Calculated properties

We ran rev-vdW-DF2 on the lithium platinum germanide LiPt2Ge [#225] and found that its volume is 14.1 Å³ per atom.
When Cd3BeS3Se [#160] is calculated with PET-OMAD-S (machine-learned potential), the volume is 22.8 Å³ per atom.
We ran PBE+D3(BJ) on Sn2TaS3Se3 [#156] (1 GPa) and found that its density of states within about 0.2 eV of the Fermi level is 0.236 states/eV per atom.
When PbGeTi2O6 [#107] is calculated with PBE+rVV10L, the hole mass (harmonic mean over directions) is 0.858 m_e.
When HfSnO4 [P2/c] is calculated with DFT-PBE, the shortest distance from Hf to its first shell of neighbours is 2.056 Å and the longest distance from Hf to its first shell of neighbours is 2.127 Å.
When 2H-SnS2 (biaxial ε_∥ = +1%, (0001) plane) is calculated with r2SCAN+rVV10, the volume is 23.3 Å³ per atom.
We ran SevenNet-0 (machine-learned potential) on the calcium niobium tin oxide Ca2NbSnO6 [#123] and found that its lowest optical phonon at the zone centre (negative if imaginary) is -125.3 cm⁻¹.
When ZnBe2N2 [P-3m1] is calculated with DFT-PBEsol, the density is 4.827 g/cm³, the mean distance to the nearest neighbour is 1.846 Å, the lattice constant a is 2.939 Å, the lattice constant c is 5.122 Å and the mean distance from the Zn site to its 6 nearest neighbours is 2.232 Å.
When Al2Ga6PAs7 [#156] is calculated with PBEsol+D3, the calculated band gap is 0.67 eV.
We ran MACE-MPA-0 (machine-learned potential) on the magnesium tin nitride MgSnN2 [#156] and found that its lowest optical phonon at the zone centre (negative if imaginary) is 115.3 cm⁻¹.
When cubic PbHfO3 [Pm-3m] is calculated with TASK, the calculated smallest direct gap is 3.878 eV. Experimentally, PbHfO3 (perovskite, Pbam) has a band gap of 3.4 eV (optical measurement).
We ran PET-OMAD-S (machine-learned potential) on BaCaPd4As4 [I4/mmm] and found that its formation energy is -0.72 eV per atom.
When MnFe2Ni2 [I4mm] (+2% uniaxial strain along [001]) is calculated with DFT-PBE, the volume is 10.9 Å³ per atom.
When the barium sulfide BaS2 [#15] is calculated with DFT-PBE, the lattice constant a is 9.325 Å, the lattice constant b is 4.823 Å, the lattice constant c is 9.099 Å, the density is 3.697 g/cm³, the mean distance to the nearest neighbour is 2.480 Å and the β of the conventional cell is 117.8 °. In the lab, it shows a = 9.299, b = 4.736, c = 8.993 Å (diffraction, on the paper's own axes) and a density of 3.84 g/cm³ (YbS2 type, single crystal, X-ray density, X-ray diffraction).
We ran DFT-PBE on ordered PbGe0.5Si0.5 [#12] (same cell size and shape as Sn2GeSi) and found that its density of states within about 0.2 eV of the Fermi level is 0.235 states/eV per atom.
We ran SevenNet-l3i5 (machine-learned potential) on ordered Ge0.25Si0.75 [#156] and found that its lowest optical phonon at the zone centre (negative if imaginary) is 108.4 cm⁻¹.
When Cu2CoAg intermetallic [#47] is calculated with MACE-MPA-0 (machine-learned potential), the volume is 13.3 Å³ per atom.
When ordered ZnS0.2Te0.8 [#160] (biaxial ε_∥ = -1.2%, (0001) plane) is calculated with DFT-PBEsol, the strain normal to the (0001) plane is 0.766 %.
We ran PET-OMat-S (machine-learned potential) on the zirconium niobium nitride ZrNb6N7 [#166] and found that its lowest optical phonon at the zone centre (negative if imaginary) is 71.99 cm⁻¹.
We ran PBE+D3(BJ) on W3MoSe4Te4 [Pmm2] (-3% uniaxial strain along [001]) and found that its electron effective mass is 0.54 electron masses.
When B6N5P [#8] (biaxial ε_∥ = +2%, (010) plane) is calculated with DFT-r2SCAN, the electron effective mass is 0.47 electron masses.
We ran DFT-PBEsol on the lead titanium tin oxide Pb2TiSnO6 [#87] and found that its density is 8.848 g/cm³, its mean distance to the nearest neighbour is 2.104 Å, its lattice constant a is 5.612 Å, its lattice constant c is 8.067 Å and its mean distance from the Pb site to its 12 nearest neighbours is 2.828 Å.
When TiF2Cl2 [Cmmm] (+1% biaxial strain in the (010) plane) is calculated with DFT-r2SCAN (remark: doubtful), the electron effective mass is 1.55 electron masses.
We ran DFT-PBE on PtAl2 intermetallic [#139] ((001) in-plane biaxial strain of -3%, no out-of-plane cell relaxation) and found that its lowest optical phonon at the zone centre (negative if imaginary) is 184.1 cm⁻¹.